Calculations on ordered Mg$_{0.5}$Zn$_{0.5}$O (No. 12) with r2SCAN meta-GGA yield an atomic volume of 10 A^3/atom.
Calculations on V$_{3}$B$_{4}$ (No. 71) with r2SCAN meta-GGA yield an atomic volume of 8 A^3/atom. As measured, it has a volume of 8.62 Å³/atom (295 K, diffraction).
With HSE06 hybrid DFT, we obtain for Zn$_{3}$Rh$_{3}$Ir$_{3}$V$_{2}$Ta (No. 44) an atomic volume of 14 A^3/atom.
Calculations on Au$_{2}$CS$_{3}$ (No. 11) with rVV10 yield an atomic volume of 21 A^3/atom.
Calculations on BiNbMg$_{4}$N$_{6}$ (No. 8) with PET-OMat-S+D3(BJ) (machine-learned potential) yield an atomic volume of 14 A^3/atom.
With HSE06 hybrid DFT, we obtain for LuInOSe2 (P4/nmm) an atomic volume of 21 A^3/atom.
With r²SCAN+D3(BJ)-ATM, we obtain for ZrNb2Si2C5 (P3m1) an atomic volume of 13 A^3/atom.
Calculations on Cu$_{6}$LiGe (No. 187) with r²SCAN+rVV10 yield an atomic volume of 12 A^3/atom.
Calculations on ordered Lu$_{2}$Se$_{2.5}$S$_{0.5}$ (No. 2) with SCAN+rVV10 (remark: doubtful: the cell isn't fully relaxed) yield an atomic volume of 26 A^3/atom.
With DFT (PBEsol), we obtain for RbMgBi (P4/nmm) an atomic volume of 35 A^3/atom.
Calculations on Sr$_{3}$Se$_{2}$Te (No. 164) with DFT (PBEsol) yield an atomic volume of 32 A^3/atom.
With PET-OMAD-S (machine-learned potential), we obtain for AlGa$_{2}$N$_{3}$ (No. 119) an atomic volume of 11 A^3/atom.
Calculations on Sn3PtO8 (Immm) with PET-OMAD-S (machine-learned potential) yield an atomic volume of 12 A^3/atom.
With r²SCAN+rVV10, we obtain for CuRh$_{2}$W (No. 139) an atomic volume of 14 A^3/atom.
With rSCAN, we obtain for Rb$_{2}$CsAt$_{3}$ (No. 164) (biaxially strained by -0.5% in the (0001) plane) an atomic volume of 57 A^3/atom.
With DFT (PBEsol), we obtain for Fe$_{2}$CeP$_{2}$ (No. 139) an atomic volume of 14 A^3/atom.